DFT results

HSE06 hybrid DFT run on lithium scandium gallium sulfide Li3ScGa2S6, two-dimensional structure finished: computed electronic band gap = 3.56 eV
HSE06@PBE run on Cs2GeF6 (cesium hexafluorogermanate) [Fm-3m] finished: computed electronic band gap = 8.73 eV
DFT (PBE) run on HfZrO4 (HZO) [P-4m2] finished: computed electronic band gap = 4.25 eV
HSE06 hybrid DFT run on SrTiO3 (strontium titanate) [R3m], lattice fixed to that of BaTiO3 finished: computed electronic band gap = 3.84 eV; vs experiment: unstrained SrTiO3 (perovskite, Pm-3m): band gap 3.25 eV (indirect)
HSE06@PBE run on strontium zirconium lead oxide Sr2ZrPbO6 [I4/m] finished: computed electronic band gap = 3.97 eV
HSE06 hybrid DFT run on barium strontium iron hydride BaSrFeH6 [F-43m], lattice fixed to that of BaCaFeH6 finished: computed electronic band gap = 3.17 eV
PBEsol+D3(BJ) run on BiSbSe2Te [R3m] finished: computed electronic band gap = 0.21 eV; vs experiment: BiSbSe2Te (alloy, R-3m): band gap 0.16 eV (300 K, onset of infrared transmittance)
mBJ run on InI (indium(I) iodide) [Cmcm], under 3 GPa finished: computed electronic band gap = 0.83 eV
DFT (PBE) run on Sr-Be-Ti-Pb compound SrBeTiPb2 [P4/nmm], (001) biaxial strain, ε = +1.5% finished: computed electronic band gap = 0.00 eV
r2SCAN meta-GGA run on ScYBN3 [Imm2] finished: computed electronic band gap = 1.10 eV
HSE06@PBE run on cesium indium chloride CsInCl4 [P42/nmc], (001) biaxial strain, ε = -1.5% finished: computed electronic band gap = 5.17 eV
MS2 run on VSe2 (vanadium diselenide), two-dimensional structure finished: computed electronic band gap = 0.00 eV
DFT (PBEsol) run on indium gallium nitride InGa2N3 [Cm], (001) biaxial strain, ε = -3% finished: computed electronic band gap = 0.75 eV
HSE06@PBE run on tungsten molybdenum oxide WMoO6 [Pmm2], +3% uniaxial strain parallel to [100] finished: computed electronic band gap = 1.78 eV
PBE+D3(BJ) run on In4Te2SeS [P3m1] (remark: doubtful: the gap is so narrow that the bands may be crossed or inverted) finished: computed electronic band gap = 0.09 eV
DFT (PBEsol) run on rhombohedral Sb [R-3m], at 4 GPa finished: computed electronic band gap = 0.00 eV; vs experiment: Sb (amorphous) at ambient pressure: band gap 0.1 eV
r2SCAN meta-GGA run on WSTe [P-6m2] (remark: doubtful: the gap is so narrow that the bands may be crossed or inverted) finished: computed electronic band gap = 0.09 eV
optB88-vdW run on Sn3Ge4Si3 [Cm], (100) biaxial strain, ε = -1.6% finished: computed electronic band gap = 0.00 eV
rev-vdW-DF2 run on tantalum niobium nitride TaNbN2 [P-6m2], (0001) biaxial strain, ε = +3% finished: computed electronic band gap = 0.00 eV
rev-vdW-DF2 run on Mo4Se3Te5 [P3m1] (remark: doubtful: the gap is so narrow that the bands may be crossed or inverted) finished: computed electronic band gap = 0.10 eV
DFT (PBE) run on Zn6Se3TeS2 [P2] finished: computed electronic band gap = 0.46 eV
PBE0@PBE run on RbNbN2 [R-3m] finished: computed electronic band gap = 2.46 eV
DFT-LDA run on scandium gallium nitride ScGaN2 [C2] finished: computed electronic band gap = 1.38 eV
HSE06 hybrid DFT run on Mo2S2SeTe [P3m1] finished: computed electronic band gap = 0.73 eV
HSE06 hybrid DFT run on Ga4PAs2Sb [P3m1] (remark: doubtful: the step to a band edge, which was taken from another method's bands, may not hold here) finished: computed electronic band gap = 0.00 eV
DFT (PBE) run on Ta3SbSe10 [P4mm] finished: computed electronic band gap = 0.00 eV
PBE0@PBE run on wurtzite cadmium sulfide, +3% uniaxial strain parallel to [11-20] finished: computed electronic band gap = 2.78 eV; vs experiment: unstrained CdS (P63mc): band gap 2.42 eV (bulk)
HSE06 hybrid DFT run on potassium thallium scandium bromide K2TlScBr6 [Fm-3m], under 4 GPa finished: computed electronic band gap = 3.11 eV
r2SCAN meta-GGA run on CuGaAsCl [I212121] finished: computed electronic band gap = 0.53 eV
DFT-LDA run on Sr3V2O8 (strontium orthovanadate) [R-3m], +2.4% uniaxial strain parallel to [0001] finished: computed electronic band gap = 3.57 eV; vs experiment: unstrained Sr3V2O8 (R-3m): band gap 3.75 eV (powder, UV-vis diffuse reflectance)
GW (G0W0@PBE) run on HfSSe [P3m1] finished: computed electronic band gap = 1.29 eV
PBEsol0 run on rock-salt barium sulfide, under 0.5 GPa finished: computed electronic band gap = 3.87 eV; vs experiment: BaS (Fm-3m) at ambient pressure: band gap 4.0 eV